Computed values

orthorhombic AgAuO (#67) / TPSS / calculated electronic band gap: 0.52 eV
cubic LaScO3 / r2SCAN / calculated electronic band gap: 3.29 eV [measured: LaScO3 (Pnma): band gap 6.0 eV (onset of optical conductivity)]
wurtzite AlP / HSE06 / calculated electronic band gap: 2.75 eV [measured: AlP (cubic, F-43m): band gap 2.4 eV (298 K)]
hexagonal Cs2V2I3Br3 (#187), superlattice, 1/1 stacking / LDA+U / calculated electronic band gap: 2.69 eV
In2GaSb3 (P3m1) / HSE06 / calculated electronic band gap: 0.00 eV
trigonal AlInB2N4 (#156), superlattice, 3/3 stacking / PBEsol / calculated electronic band gap: 0.00 eV
YNbO4 (P2/c) / SCAN / calculated electronic band gap: 3.80 eV [measured: YNbO4 (C2/c): band gap 4.4 eV (transmittance)]
GeBiSbSe4, sheet, two layers, turned 180°, Se over a deeper Se / rSCAN / calculated electronic band gap: 0.00 eV